At the LDA (VWN) level, β-Sn (001) (4.0 Å thick film) shows a theoretical band gap of 0.00 eV. In experiments on bulk Sn (I41/amd), the band gap is 0 eV (a metal, no gap).
According to LDA, Si2Ge3C7 [Cm] has a theoretical band gap of 0.00 eV.
According to PBE0, Ga3InTeSeS2 [P3m1] has a theoretical band gap of 1.94 eV.
According to HSEsol, a slab cut parallel to the (100) plane of MgSiO3 (thickness: approx. 12 Å, indexing: ordered cell, substitution: S for outermost O) has a theoretical band gap of 3.68 eV.
According to LDA, C49-TiSi2 (100) (7.0 Å thick film) has a theoretical band gap of 0.00 eV. Experimentally, bulk TiSi2 (C49, Cmcm) has a band gap of 0 eV (metallic, no gap).
According to PBE, AlGa2N3 [Imm2] has a theoretical band gap of 2.58 eV. In the lab, AlGa2N3 (alloy, P63mc) shows a band gap of 4.09 eV (film, photoluminescence peak).
At the WC level, Al3NPAs (11-20) [P3m1] (3.7 Å thick film) shows a theoretical band gap of 1.68 eV.
According to HSE06+D3(BJ), In8SbPAs6 [Cm] has a theoretical band gap of 0.33 eV.